Computed values

r2SCAN+rVV10 run on CoNi2Cu (space group R3m) finished: density of electronic states g(E) within roughly 0.2 eV on either side of the Fermi level = 0.985 states/eV per atom, average Fermi velocity = 3.103 10⁵ m/s, spin polarization near the Fermi level = -70.70 %, maximum local spin moment = 1.951 Bohr magnetons
LDA run on AlRuBi2O6 (space group P4/mmm) finished: density of electronic states g(E) within roughly 0.2 eV on either side of the Fermi level = 0.362 states/eV per atom
revPBE run on AlZn (space group R-3m) finished: density of electronic states g(E) within roughly 0.2 eV on either side of the Fermi level = 0.328 states/eV per atom, average Fermi velocity = 14.18 10⁵ m/s
PBE+D3(BJ) run on TlVP2Br2 (space group P-6m2) finished: density of electronic states g(E) within roughly 0.2 eV on either side of the Fermi level = 0.502 states/eV per atom
r²SCAN run on RuNbLaKO6 (space group F-43m), [111] axis strained uniaxially by -1.5% (remark: doubtful) finished: density of electronic states g(E) within roughly 0.2 eV on either side of the Fermi level = 0.266 states/eV per atom, spin polarization near the Fermi level = -99.47 %, maximum local spin moment = 0.807 Bohr magnetons
r²SCAN run on AuTlTe2 (space group I-4m2), -2.25% biaxial strain in the (001) plane finished: density of electronic states g(E) within roughly 0.2 eV on either side of the Fermi level = 0.509 states/eV per atom, average Fermi velocity = 6.153 10⁵ m/s, strain energy E_s = 3.266 meV atom⁻¹, ⟨σ_∥⟩ (tension positive) = -0.822 GPa
GGA-PBE run on InBSb2 (space group P-4m2), ε_biax = +2% in the (001) plane, all other strains zero finished: density of electronic states g(E) within roughly 0.2 eV on either side of the Fermi level = 0.141 states/eV per atom, strain energy E_s = 7.428 meV atom⁻¹, ⟨σ_∥⟩ (tension positive) = 2.141 GPa
GGA-PBE run on NiMnNa2O4 (space group I-4m2), -2.4% equibiaxial strain in (100) finished: density of electronic states g(E) within roughly 0.2 eV on either side of the Fermi level = 0.255 states/eV per atom, spin polarization near the Fermi level = 24.97 %, maximum local spin moment = 3.323 Bohr magnetons
r²SCAN run on Cd3Nb2P4 (space group P-43m), constrained to the Nb2Cd3As4 lattice finished: density of electronic states g(E) within roughly 0.2 eV on either side of the Fermi level = 0.675 states/eV per atom
GGA-PBE run on ordered EuGa0.5Al1.5 (space group R-3m) (remark: doubtful) finished: density of electronic states g(E) within roughly 0.2 eV on either side of the Fermi level = 1.115 states/eV per atom, spin polarization near the Fermi level = 61.87 %
WC run on NiTaSi4 (space group F222) finished: density of electronic states g(E) within roughly 0.2 eV on either side of the Fermi level = 0.666 states/eV per atom
GGA-PBE run on Fe4Co3Ni (space group Pmm2), +2% biaxial strain in the (010) plane finished: density of electronic states g(E) within roughly 0.2 eV on either side of the Fermi level = 1.018 states/eV per atom, spin polarization near the Fermi level = -68.28 %, maximum local spin moment = 2.597 Bohr magnetons
GGA-PBEsol run on NaAs (space group P4/mmm), constrained to the NaSb lattice finished: density of electronic states g(E) within roughly 0.2 eV on either side of the Fermi level = 0.458 states/eV per atom, average Fermi velocity = 8.048 10⁵ m/s
revPBE run on Cd4CaBaSb4 (space group P2/m), [010] axis strained uniaxially by +1.5% (remark: doubtful) finished: density of electronic states g(E) within roughly 0.2 eV on either side of the Fermi level = 0.026 states/eV per atom
rSCAN run on hcp Mg, -3.6% equibiaxial strain in (11-20) finished: density of electronic states g(E) within roughly 0.2 eV on either side of the Fermi level = 0.347 states/eV per atom, ⟨σ_∥⟩ (tension positive) = -2.360 GPa
GGA-PBEsol run on Pt2Ir2GeSi3 (space group Pm) finished: density of electronic states g(E) within roughly 0.2 eV on either side of the Fermi level = 0.138 states/eV per atom
GGA-PBE run on NbTiPb2O6 (space group P4/mmm) finished: density of electronic states g(E) within roughly 0.2 eV on either side of the Fermi level = 0.258 states/eV per atom, spin polarization near the Fermi level = 5.61 %
r²SCAN run on AuPb4 (space group Ccce) finished: density of electronic states g(E) within roughly 0.2 eV on either side of the Fermi level = 0.501 states/eV per atom
GGA-PBEsol run on NiZrGe2 (space group Pmn21), +1% equibiaxial strain in (010) finished: density of electronic states g(E) within roughly 0.2 eV on either side of the Fermi level = 0.401 states/eV per atom, strain energy E_s = 1.961 meV atom⁻¹, ⟨σ_∥⟩ (tension positive) = 2.061 GPa
r²SCAN run on WNbS4, nanosheet finished: density of electronic states g(E) within roughly 0.2 eV on either side of the Fermi level = 0.404 states/eV per atom
LDA run on V2SSe2 (space group P-3m1), pressurized to 1 GPa (remark: doubtful) finished: density of electronic states g(E) within roughly 0.2 eV on either side of the Fermi level = 1.019 states/eV per atom, spin polarization near the Fermi level = 0.11 %
WC run on ordered Hf0.5Ti0.5Si (space group Pmn21) finished: density of electronic states g(E) within roughly 0.2 eV on either side of the Fermi level = 0.270 states/eV per atom
GGA-PBEsol run on Zn3PSb (space group P3m1), pressurized to 2 GPa finished: density of electronic states g(E) within roughly 0.2 eV on either side of the Fermi level = 0.290 states/eV per atom
GGA-PBEsol run on AlCoW (space group P3112) finished: density of electronic states g(E) within roughly 0.2 eV on either side of the Fermi level = 0.722 states/eV per atom
SCAN run on Ti (space group Fm-3m) finished: density of electronic states g(E) within roughly 0.2 eV on either side of the Fermi level = 1.602 states/eV per atom, average Fermi velocity = 3.450 10⁵ m/s, modulus of rigidity (Hill average) = 43.42 GPa, isotropic Young's modulus in the Voigt–Reuss–Hill (VRH) scheme = 115.6 GPa, elastic constant C11 = 138.2 GPa, elastic constant C12 = 102.1 GPa [expt.: Ti (P63/mmc): shear modulus 45 GPa (polycrystal, 298 K, commercial purity, grade 1, typical, torsion); Ti (α (hcp), P63/mmc): Young's modulus 107 GPa (298 K)]
GGA-PBE run on GaMn3 (space group Pm-3n) (remark: not the ground state; doubtful) finished: density of electronic states g(E) within roughly 0.2 eV on either side of the Fermi level = 1.412 states/eV per atom, spin polarization near the Fermi level = 31.20 %, maximum local spin moment = 0.372 Bohr magnetons [expt.: GaMn3 (I4/mmm): ordered moment 3 μB (powder, for Mn, neutron diffraction)]
PW91 run on WCrN2 (space group Pmm2), [010] axis strained uniaxially by +2% finished: density of electronic states g(E) within roughly 0.2 eV on either side of the Fermi level = 0.650 states/eV per atom, average Fermi velocity = 3.301 10⁵ m/s
rev-vdW-DF2 run on Tl2SbCl (space group P-6m2) finished: density of electronic states g(E) within roughly 0.2 eV on either side of the Fermi level = 0.434 states/eV per atom
MS2 run on Ta2VC3 (space group P-3m1) finished: density of electronic states g(E) within roughly 0.2 eV on either side of the Fermi level = 0.402 states/eV per atom
vdW-DF-cx run on NbSnPtS6 (space group Cm) finished: density of electronic states g(E) within roughly 0.2 eV on either side of the Fermi level = 0.412 states/eV per atom
optB88-vdW run on CdSnS2 (space group P4/nmm), at 2 GPa finished: density of electronic states g(E) within roughly 0.2 eV on either side of the Fermi level = 0.163 states/eV per atom
r²SCAN run on hcp Cu finished: density of electronic states g(E) within roughly 0.2 eV on either side of the Fermi level = 0.310 states/eV per atom, average Fermi velocity = 10.09 10⁵ m/s